First-principles data

formula & space group & case & expt. & functional & remark & calculated band gap E$_{g}$ [eV] \\
\hline
Ga$_{2}$STe$_{2}$ & Imm2 & - & - & DFT (LDA) & - & 1.33 \\
CaMg$_{5}$ZnCu & C2 & - & - & DFT (LDA) & - & 0.00 \\
Ti$_{3}$AlC$_{2}$ & P6$_{3}$/mmc & [1$\bar{1}$00], [0001] shear strain component = +1.5% & unstrained Ti3AlC2 (MAX phase, P63/mmc): band gap = 0 eV (a metal, no gap) & DFT-PBEsol & - & 0.00 \\
ZrTiO$_{4}$ & I4$_{1}$md & at 6 GPa & ZrTiO4 (alloy, Pbcn) at ambient pressure: band gap = 3.65 eV (diffuse reflectance at room temperature) & DFT-PBEsol & - & 2.38 \\
MoTe2 & P21/m & at 0.5 GPa & MoTe2 (P21/m): band gap = 0.01 eV (film, 1 layer, Arrhenius fit of resistance near charge neutrality) & PBEsol+DMFT & - & 0.00 \\
Hf2Ti2NbN5 & R-3m & - & - & HISS & - & 0.00 \\
SrAuO2 & C2/m & - & - & GW (G0W0@LDA) & - & 3.05 \\
MgCdSeTe & R3m & +2% biaxial strain in the (10-10) plane & - & evGW0@PBEsol & - & 1.70 \\
Mo$_{4}$IrCoSi$_{2}$ & P$\bar{4}$m2 & - & - & DFT-HSE06 & - & 0.00 \\
Nb$_{5}$W$_{4}$Co & P4/mmm & -3% (100) biaxial strain & - & r2SCAN+SOC & not the ground state; doubtful & 0.00 \\
Ni$_{2}$AgS$_{4}$ & Fd$\bar{3}$m & - & - & HSE12s & - & 0.00 \\
Hf$_{3}$ZrRu$_{4}$ & Pmmm & - & - & DFT-HSE06 & - & 0.00 \\